How well do first-principles methods describe Na2Mg(SO4)2·16H2O (P-1)?

### Volume
| source | value | notes |
|---|---|---|
| lab | 9.23 Å³/atom | 298 K, diffraction |
| r2SCAN+rVV10 | 8.93 Å³/atom | calculated |